Simulation summary

When Ba$_{4}$OI$_{3}$Cl$_{3}$ [P6$_{3}$mc, hexagonal] is calculated with r2SCAN, the ε$_{inf}$ is 3.49. We ran r2SCAN on Nb$_{2}$MgPb$_{3}$O$_{9}$ [P$\bar{3}$m1, trigonal] and found that its ε$_{inf}$ is 6.07, its wavenumber of the lowest optical phonon at the Γ point is -105 cm^-1 and its highest optical phonon frequency for q → 0 including the nonanalytic term is 831 cm^-1. As measured, Nb2MgPb3O9 (cubic perovskite (average), B-site disordered relaxor, Pm-3m) has an electronic permittivity of 5.83 (single crystal, fit of IR reflectivity). We ran r2SCAN on CuKSe [P6$_{3}$/mmc, hexagonal] and found that its ε$_{inf}$ is 6.56, its wavenumber of the lowest optical phonon at the Γ point is 51 cm^-1 and its highest optical phonon frequency for q → 0 including the nonanalytic term is 211 cm^-1. When LaPb$_{3}$O$_{4}$Cl [I4mm, tetragonal] is calculated with r2SCAN, the ε$_{inf}$ is 5.24. When Th(CN2)2 [I4/mmm] is calculated with r2SCAN, the ε$_{inf}$ is 4.65, the wavenumber of the lowest optical phonon at the Γ point is 172 cm^-1 and the highest optical phonon frequency for q → 0 including the nonanalytic term is 2251 cm^-1. We ran r2SCAN on CaLiP [Pnma, orthorhombic] and found that its ε$_{inf}$ is 7.30. When K$_{3}$V$_{3}$O$_{14}$As$_{2}$ [P31m, trigonal] is calculated with r2SCAN, the ε$_{inf}$ is 3.58, the lowest optical phonon frequency is -25 cm^-1, the highest optical phonon frequency for q → 0 including the nonanalytic term is 1058 cm^-1 and the inverse effective dielectric constant (1/ε$_{∞}$ − 1/ε_0) is 0.207. We ran HSE06 on CuKO$_{2}$ [Cmcm, orthorhombic] and found that its ε$_{inf}$ is 3.42, its wavenumber of the lowest optical phonon at the Γ point is 96 cm^-1 and its highest optical phonon frequency for q → 0 including the nonanalytic term is 747 cm^-1. We ran r2SCAN on BeMgF$_{4}$ [I$\bar{4}$, tetragonal] and found that its ε$_{inf}$ is 1.49, its wavenumber of the lowest optical phonon at the Γ point is 40 cm^-1 and its highest optical phonon frequency for q → 0 including the nonanalytic term is 903 cm^-1. We ran r2SCAN on Os$_{3}$RuSi$_{4}$ [R3, rhombohedral] and found that its ε$_{inf}$ is 23.50, its wavenumber of the lowest optical phonon at the Γ point is 130 cm^-1 and its highest optical phonon frequency for q → 0 including the nonanalytic term is 499 cm^-1. We ran PBEsol on ilmenite-type MgNaCl$_{3}$ and found that its ε$_{inf}$ is 2.75, its wavenumber of the lowest optical phonon at the Γ point is 90 cm^-1, its highest optical phonon frequency for q → 0 including the nonanalytic term is 360 cm^-1 and its average frequency of the IR-active modes is 160 cm^-1. When elpasolite Cs2NaYF6 [Fm-3m] is calculated with HSE06, the ε$_{inf}$ is 2.14, the wavenumber of the lowest optical phonon at the Γ point is 65 cm^-1 and the highest optical phonon frequency for q → 0 including the nonanalytic term is 463 cm^-1.